1. MnBaO3 in Pnma, temperature: 300: Boltzmann equation in r2SCAN (remark: without scattering by spins) average lattice thermal conductivity at 300 K from the Boltzmann transport equation with r2SCAN 11.85 W/mK, lattice thermal conductivity along the least conductive direction at 300 K (r2SCAN) 2.33 W/mK, lattice thermal conductivity anisotropy κ_max/κ_min at 300 K (r2SCAN) 13.2
2. BeZnSe2 in P-4m2, temperature: 300: Boltzmann equation in r2SCAN average lattice thermal conductivity at 300 K from the Boltzmann transport equation with r2SCAN 22.36 W/mK, lattice thermal conductivity along the least conductive direction at 300 K (r2SCAN) 18.1 W/mK, max/min LTC anisotropy at 300 K (DFT-r2SCAN + BTE) 1.35, average frequency-normalised phonon linewidth at 300 K (Boltzmann transport, r2SCAN) 0.58 %, wave-like tunneling fraction of the lattice thermal conductivity at 300 K from the Boltzmann transport equation with r2SCAN 0.23 %
3. ZnSb2 in P21/c, temperature: 300: Boltzmann equation in r2SCAN average lattice thermal conductivity at 300 K from the Boltzmann transport equation with r2SCAN 6.82 W/mK, 300 K lattice thermal conductivity (LTC) in the lowest-κ direction from r2SCAN Boltzmann transport calculations 5.75 W/mK, max/min LTC anisotropy at 300 K (DFT-r2SCAN + BTE) 1.52, average frequency-normalised phonon linewidth at 300 K (Boltzmann transport, r2SCAN) 0.91 %, wave-like tunneling fraction of the lattice thermal conductivity at 300 K from the Boltzmann transport equation with r2SCAN 1.60 %
4. Be4CdTe5 in I-4, temperature: 300: Boltzmann equation in r2SCAN+rVV10 average lattice thermal conductivity at 300 K from the Boltzmann transport equation with r2SCAN 11.58 W/mK, κ_lat along the lowest-conductivity axis (T = 300 K, r2SCAN+rVV10) 11.26 W/mK, κL,max/κL,min (r2SCAN+vdW, 300 K) 1, mean relative phonon linewidth at 300 K (dispersion-corrected r2SCAN) 0.6 %, wave-like tunneling fraction of the lattice thermal conductivity at 300 K from the Boltzmann transport equation with r2SCAN 0.72 %
5. InP, temperature: 300, grain: 20: Boltzmann equation in r2SCAN+rVV10 average lattice thermal conductivity at 300 K from the Boltzmann transport equation with r2SCAN 70.12 W/mK, 300 K lattice thermal conductivity (LTC) in the lowest-κ direction from r2SCAN Boltzmann transport calculations 70.12 W/mK, max/min LTC anisotropy at 300 K (DFT-r2SCAN + BTE) 1.00, average frequency-normalised phonon linewidth at 300 K (Boltzmann transport, r2SCAN) 0.30 %, wave-like tunneling fraction of the lattice thermal conductivity at 300 K from the Boltzmann transport equation with r2SCAN 0.00 %, average κ_lat (r2SCAN+vdW, 300 K, grain size 20 nm) 5.47 W/mK; vs lab value: thermal conductivity = 0.68 W/(cm K) (300 K, n-type)
6. AlBeCuO3 in P3m1, temperature: 300, grain: 20: Boltzmann equation in r2SCAN average lattice thermal conductivity at 300 K from the Boltzmann transport equation with r2SCAN 68.44 W/mK, 300 K lattice thermal conductivity (LTC) in the lowest-κ direction from r2SCAN Boltzmann transport calculations 55.21 W/mK, max/min LTC anisotropy at 300 K (DFT-r2SCAN + BTE) 1.36, average frequency-normalised phonon linewidth at 300 K (Boltzmann transport, r2SCAN) 0.80 %, wave-like tunneling fraction of the lattice thermal conductivity at 300 K from the Boltzmann transport equation with r2SCAN 0.25 %, r2SCAN orientationally averaged lattice thermal conductivity κ_lat for 20 nm grains at 300 K 17.8 W/mK
7. SnPt2Zn2O8 in Pnnm, temperature: 300: Boltzmann equation in r2SCAN average lattice thermal conductivity at 300 K from the Boltzmann transport equation with r2SCAN 18.99 W/mK, lattice thermal conductivity along the least conductive direction at 300 K (r2SCAN) 6.14 W/mK, lattice thermal conductivity anisotropy κ_max/κ_min at 300 K (r2SCAN) 6.4, mean phonon Γ/ω (r2SCAN, 300 K) 0.9 %, wave-like tunneling fraction of the lattice thermal conductivity at 300 K from the Boltzmann transport equation with r2SCAN 1.38 %
8. LiGaGe2N4 in Pmn21, temperature: 300: Boltzmann equation in r2SCAN average lattice thermal conductivity at 300 K from the Boltzmann transport equation with r2SCAN 65.98 W/mK, lattice thermal conductivity along the least conductive direction at 300 K (r2SCAN) 52.5 W/mK, max/min LTC anisotropy at 300 K (DFT-r2SCAN + BTE) 1.43, average frequency-normalised phonon linewidth at 300 K (Boltzmann transport, r2SCAN) 0.33 %, wave-like tunneling fraction of the lattice thermal conductivity at 300 K from the Boltzmann transport equation with r2SCAN 0.22 %
9. rocksalt CaS, temperature: 300: Boltzmann equation in r2SCAN average lattice thermal conductivity at 300 K from the Boltzmann transport equation with r2SCAN 27.10 W/mK, lattice thermal conductivity along the least conductive direction at 300 K (r2SCAN) 27.1 W/mK, max/min LTC anisotropy at 300 K (DFT-r2SCAN + BTE) 1.00, average frequency-normalised phonon linewidth at 300 K (Boltzmann transport, r2SCAN) 0.60 %, wave-like tunneling fraction of the lattice thermal conductivity at 300 K from the Boltzmann transport equation with r2SCAN 0.00 %
10. AlAsO4 in I41md, temperature: 300, grain: 20: Boltzmann equation in r2SCAN average lattice thermal conductivity at 300 K from the Boltzmann transport equation with r2SCAN 27.80 W/mK, 300 K lattice thermal conductivity (LTC) in the lowest-κ direction from r2SCAN Boltzmann transport calculations 26.24 W/mK, max/min LTC anisotropy at 300 K (DFT-r2SCAN + BTE) 1.18, average frequency-normalised phonon linewidth at 300 K (Boltzmann transport, r2SCAN) 0.80 %, wave-like tunneling fraction of the lattice thermal conductivity at 300 K from the Boltzmann transport equation with r2SCAN 2.00 %, r2SCAN orientationally averaged lattice thermal conductivity κ_lat for 20 nm grains at 300 K 8.1 W/mK
11. SnCdAg2Se4 in I-4, temperature: 300: Boltzmann equation in r2SCAN average lattice thermal conductivity at 300 K from the Boltzmann transport equation with r2SCAN 0.57 W/mK, 300 K lattice thermal conductivity (LTC) in the lowest-κ direction from r2SCAN Boltzmann transport calculations 0.56 W/mK, max/min LTC anisotropy at 300 K (DFT-r2SCAN + BTE) 1.05, average frequency-normalised phonon linewidth at 300 K (Boltzmann transport, r2SCAN) 6.64 %, wave-like tunneling fraction of the lattice thermal conductivity at 300 K from the Boltzmann transport equation with r2SCAN 19.71 %
12. Bi4Al2Ba3 in C2/c, temperature: 300: Boltzmann equation in r2SCAN average lattice thermal conductivity at 300 K from the Boltzmann transport equation with r2SCAN 0.64 W/mK, 300 K lattice thermal conductivity (LTC) in the lowest-κ direction from r2SCAN Boltzmann transport calculations 0.50 W/mK, max/min LTC anisotropy at 300 K (DFT-r2SCAN + BTE) 1.66, average frequency-normalised phonon linewidth at 300 K (Boltzmann transport, r2SCAN) 2.61 %, wave-like tunneling fraction of the lattice thermal conductivity at 300 K from the Boltzmann transport equation with r2SCAN 19.51 %
13. GaVO2(OH)2 in C2/m, temperature: 300: Boltzmann equation in r2SCAN+rVV10 (remark: without scattering by spins) average lattice thermal conductivity at 300 K from the Boltzmann transport equation with r2SCAN 30.18 W/mK, κ_lat along the lowest-conductivity axis (T = 300 K, r2SCAN+rVV10) 14.9 W/mK, max/min LTC anisotropy at 300 K (DFT-r2SCAN + BTE) 2.62
14. YScO2S in P3m1, temperature: 300, grain: 20: Boltzmann equation in r2SCAN average lattice thermal conductivity at 300 K from the Boltzmann transport equation with r2SCAN 9.06 W/mK, 300 K lattice thermal conductivity (LTC) in the lowest-κ direction from r2SCAN Boltzmann transport calculations 7.05 W/mK, max/min LTC anisotropy at 300 K (DFT-r2SCAN + BTE) 1.43, average frequency-normalised phonon linewidth at 300 K (Boltzmann transport, r2SCAN) 1.86 %, wave-like tunneling fraction of the lattice thermal conductivity at 300 K from the Boltzmann transport equation with r2SCAN 1.89 %, r2SCAN orientationally averaged lattice thermal conductivity κ_lat for 20 nm grains at 300 K 4 W/mK
15. ilmenite-type SnMgO3 in R-3, temperature: 300, grain: 20: Boltzmann equation in r2SCAN average lattice thermal conductivity at 300 K from the Boltzmann transport equation with r2SCAN 14.00 W/mK, 300 K lattice thermal conductivity (LTC) in the lowest-κ direction from r2SCAN Boltzmann transport calculations 13.62 W/mK, max/min LTC anisotropy at 300 K (DFT-r2SCAN + BTE) 1.04, average frequency-normalised phonon linewidth at 300 K (Boltzmann transport, r2SCAN) 1.24 %, wave-like tunneling fraction of the lattice thermal conductivity at 300 K from the Boltzmann transport equation with r2SCAN 2.01 %, r2SCAN orientationally averaged lattice thermal conductivity κ_lat for 20 nm grains at 300 K 4.1 W/mK; vs lab value: SnMgO3 (phase not stated): thermal conductivity = 0.0808 W/(cm K) (321.7 K, bulk density 5.18 g/cm3, water absorption 0.26%)
16. MgSb2Te4 in R-3m, temperature: 300: Boltzmann equation in r2SCAN+rVV10 average lattice thermal conductivity at 300 K from the Boltzmann transport equation with r2SCAN 1.59 W/mK, 300 K lattice thermal conductivity (LTC) in the lowest-κ direction from r2SCAN Boltzmann transport calculations 0.62 W/mK, max/min LTC anisotropy at 300 K (DFT-r2SCAN + BTE) 3.32, average frequency-normalised phonon linewidth at 300 K (Boltzmann transport, r2SCAN) 3.67 %, wave-like tunneling fraction of the lattice thermal conductivity at 300 K from the Boltzmann transport equation with r2SCAN 8.50 %
17. MgZrB2O6 in R-3, temperature: 300: Boltzmann equation in r2SCAN average lattice thermal conductivity at 300 K from the Boltzmann transport equation with r2SCAN 9.16 W/mK, 300 K lattice thermal conductivity (LTC) in the lowest-κ direction from r2SCAN Boltzmann transport calculations 7.76 W/mK, max/min LTC anisotropy at 300 K (DFT-r2SCAN + BTE) 1.27, average frequency-normalised phonon linewidth at 300 K (Boltzmann transport, r2SCAN) 1.23 %, wave-like tunneling fraction of the lattice thermal conductivity at 300 K from the Boltzmann transport equation with r2SCAN 3.18 %
18. SnS in P213, temperature: 300: Boltzmann equation in r2SCAN+rVV10 average lattice thermal conductivity at 300 K from the Boltzmann transport equation with r2SCAN 2.50 W/mK, 300 K lattice thermal conductivity (LTC) in the lowest-κ direction from r2SCAN Boltzmann transport calculations 2.50 W/mK, max/min LTC anisotropy at 300 K (DFT-r2SCAN + BTE) 1.00, average frequency-normalised phonon linewidth at 300 K (Boltzmann transport, r2SCAN) 2.24 %, wave-like tunneling fraction of the lattice thermal conductivity at 300 K from the Boltzmann transport equation with r2SCAN 3.78 %; vs lab value: SnS (Pnma): thermal conductivity = 2.42 W/(m K) (single crystal, 300 K, light flash and DSC)
19. Be2Li2AsP in P4/nmm, temperature: 300: Boltzmann equation in r2SCAN average lattice thermal conductivity at 300 K from the Boltzmann transport equation with r2SCAN 6.91 W/mK, lattice thermal conductivity along the least conductive direction at 300 K (r2SCAN) 2.48 W/mK, lattice thermal conductivity anisotropy κ_max/κ_min at 300 K (r2SCAN) 3.7, mean phonon Γ/ω (r2SCAN, 300 K) 2.5 %, wave-like tunneling fraction of the lattice thermal conductivity at 300 K from the Boltzmann transport equation with r2SCAN 4.71 %
20. zincblende ZnS in F-43m, temperature: 300: Boltzmann equation in r2SCAN+rVV10 average lattice thermal conductivity at 300 K from the Boltzmann transport equation with r2SCAN 38.64 W/mK, κ_lat along the lowest-conductivity axis (T = 300 K, r2SCAN+rVV10) 38.6 W/mK, max/min LTC anisotropy at 300 K (DFT-r2SCAN + BTE) 1.00, average frequency-normalised phonon linewidth at 300 K (Boltzmann transport, r2SCAN) 1.53 %, wave-like tunneling fraction of the lattice thermal conductivity at 300 K from the Boltzmann transport equation with r2SCAN 1.15 %; vs lab value: thermal conductivity = 27 W/(m K) (300 K)
21. In4Ag3LiTe8 in P-4, temperature: 300: Boltzmann equation in r2SCAN average lattice thermal conductivity at 300 K from the Boltzmann transport equation with r2SCAN 1.72 W/mK, 300 K lattice thermal conductivity (LTC) in the lowest-κ direction from r2SCAN Boltzmann transport calculations 1.60 W/mK, max/min LTC anisotropy at 300 K (DFT-r2SCAN + BTE) 1.11, mean phonon Γ/ω (r2SCAN, 300 K) 3.6 %
22. KCdInSe3 in Cc, temperature: 300: Boltzmann equation in r2SCAN+rVV10 average lattice thermal conductivity at 300 K from the Boltzmann transport equation with r2SCAN 0.48 W/mK, 300 K lattice thermal conductivity (LTC) in the lowest-κ direction from r2SCAN Boltzmann transport calculations 0.27 W/mK, max/min LTC anisotropy at 300 K (DFT-r2SCAN + BTE) 2.17, mean relative phonon linewidth at 300 K (dispersion-corrected r2SCAN) 4.3 %, off-diagonal share of the phonon thermal conductivity at 300 K (r2SCAN including dispersion interactions) 38 %
23. YSi3O2 in P-3m1, temperature: 300: Boltzmann equation in r2SCAN average lattice thermal conductivity at 300 K from the Boltzmann transport equation with r2SCAN 10.23 W/mK, lattice thermal conductivity along the least conductive direction at 300 K (r2SCAN) 4.99 W/mK, lattice thermal conductivity anisotropy κ_max/κ_min at 300 K (r2SCAN) 2.6, mean phonon Γ/ω (r2SCAN, 300 K) 1.5 %, wave-like tunneling fraction of the lattice thermal conductivity at 300 K from the Boltzmann transport equation with r2SCAN 2.67 %
24. MgAg2SiTe4 in I-42m, temperature: 300: Boltzmann equation in r2SCAN+rVV10 average lattice thermal conductivity at 300 K from the Boltzmann transport equation with r2SCAN 0.97 W/mK, 300 K lattice thermal conductivity (LTC) in the lowest-κ direction from r2SCAN Boltzmann transport calculations 0.72 W/mK, max/min LTC anisotropy at 300 K (DFT-r2SCAN + BTE) 1.52, average frequency-normalised phonon linewidth at 300 K (Boltzmann transport, r2SCAN) 4.37 %, wave-like tunneling fraction of the lattice thermal conductivity at 300 K from the Boltzmann transport equation with r2SCAN 9.96 %
25. rutile HfO2 in P42/mnm, temperature: 300: Boltzmann equation in r2SCAN average lattice thermal conductivity at 300 K from the Boltzmann transport equation with r2SCAN 26.40 W/mK, lattice thermal conductivity along the least conductive direction at 300 K (r2SCAN) 22.4 W/mK, max/min LTC anisotropy at 300 K (DFT-r2SCAN + BTE) 1.54, average frequency-normalised phonon linewidth at 300 K (Boltzmann transport, r2SCAN) 1.42 %, wave-like tunneling fraction of the lattice thermal conductivity at 300 K from the Boltzmann transport equation with r2SCAN 0.80 %; vs lab value: HfO2 (phase not stated): thermal conductivity = 1.7 W/(m K) (typical insulator ceramic)
26. LaCo4Sn3Sb9 in R3, temperature: 300: Boltzmann equation in r2SCAN+rVV10 average lattice thermal conductivity at 300 K from the Boltzmann transport equation with r2SCAN 4.00 W/mK, 300 K lattice thermal conductivity (LTC) in the lowest-κ direction from r2SCAN Boltzmann transport calculations 3.94 W/mK, max/min LTC anisotropy at 300 K (DFT-r2SCAN + BTE) 1.05, average frequency-normalised phonon linewidth at 300 K (Boltzmann transport, r2SCAN) 0.73 %, wave-like tunneling fraction of the lattice thermal conductivity at 300 K from the Boltzmann transport equation with r2SCAN 4.35 %
27. BiTeI in R-3m, temperature: 300: Boltzmann equation in r2SCAN+rVV10 average lattice thermal conductivity at 300 K from the Boltzmann transport equation with r2SCAN 2.31 W/mK, 300 K lattice thermal conductivity (LTC) in the lowest-κ direction from r2SCAN Boltzmann transport calculations 0.61 W/mK, max/min LTC anisotropy at 300 K (DFT-r2SCAN + BTE) 5.16, average frequency-normalised phonon linewidth at 300 K (Boltzmann transport, r2SCAN) 1.78 %, wave-like tunneling fraction of the lattice thermal conductivity at 300 K from the Boltzmann transport equation with r2SCAN 1.53 %; vs lab value: BiTeI (P3m1): thermal conductivity = 1 W/(m K) (polycrystal, 300 K, less the electrons' part, laser flash with Dulong-Petit heat capacity)
28. TiYSbO6 in P312, temperature: 300: Boltzmann equation in r2SCAN average lattice thermal conductivity at 300 K from the Boltzmann transport equation with r2SCAN 8.44 W/mK, lattice thermal conductivity along the least conductive direction at 300 K (r2SCAN) 7.40 W/mK, max/min LTC anisotropy at 300 K (DFT-r2SCAN + BTE) 1.20, average frequency-normalised phonon linewidth at 300 K (Boltzmann transport, r2SCAN) 1.71 %, wave-like tunneling fraction of the lattice thermal conductivity at 300 K from the Boltzmann transport equation with r2SCAN 3.03 %
29. AgAs2 in P21/c, temperature: 300: Boltzmann equation in r2SCAN average lattice thermal conductivity at 300 K from the Boltzmann transport equation with r2SCAN 0.93 W/mK, 300 K lattice thermal conductivity (LTC) in the lowest-κ direction from r2SCAN Boltzmann transport calculations 0.72 W/mK, max/min LTC anisotropy at 300 K (DFT-r2SCAN + BTE) 1.67, average frequency-normalised phonon linewidth at 300 K (Boltzmann transport, r2SCAN) 5.18 %, wave-like tunneling fraction of the lattice thermal conductivity at 300 K from the Boltzmann transport equation with r2SCAN 13.96 %
30. NiPS in Pbcn, temperature: 300: Boltzmann equation in r2SCAN+rVV10 average lattice thermal conductivity at 300 K from the Boltzmann transport equation with r2SCAN 18.81 W/mK, κ_lat along the lowest-conductivity axis (T = 300 K, r2SCAN+rVV10) 1.77 W/mK, max/min LTC anisotropy at 300 K (DFT-r2SCAN + BTE) 16.86, mean relative phonon linewidth at 300 K (dispersion-corrected r2SCAN) 0.6 %, wave-like tunneling fraction of the lattice thermal conductivity at 300 K from the Boltzmann transport equation with r2SCAN 0.93 %
31. Hf4Zn4Cd2Ba7O21 in I-4m2, temperature: 300: Boltzmann equation in r2SCAN average lattice thermal conductivity at 300 K from the Boltzmann transport equation with r2SCAN 1.47 W/mK, 300 K lattice thermal conductivity (LTC) in the lowest-κ direction from r2SCAN Boltzmann transport calculations 1.41 W/mK, max/min LTC anisotropy at 300 K (DFT-r2SCAN + BTE) 1.06, mean phonon Γ/ω (r2SCAN, 300 K) 3.4 %, wave-like tunneling fraction of the lattice thermal conductivity at 300 K from the Boltzmann transport equation with r2SCAN 27.37 %
32. ZnCdSb2 in Pca21, temperature: 300: Boltzmann equation in r2SCAN+rVV10 average lattice thermal conductivity at 300 K from the Boltzmann transport equation with r2SCAN 0.58 W/mK, 300 K lattice thermal conductivity (LTC) in the lowest-κ direction from r2SCAN Boltzmann transport calculations 0.47 W/mK, max/min LTC anisotropy at 300 K (DFT-r2SCAN + BTE) 1.40, average frequency-normalised phonon linewidth at 300 K (Boltzmann transport, r2SCAN) 7.03 %, wave-like tunneling fraction of the lattice thermal conductivity at 300 K from the Boltzmann transport equation with r2SCAN 28.46 %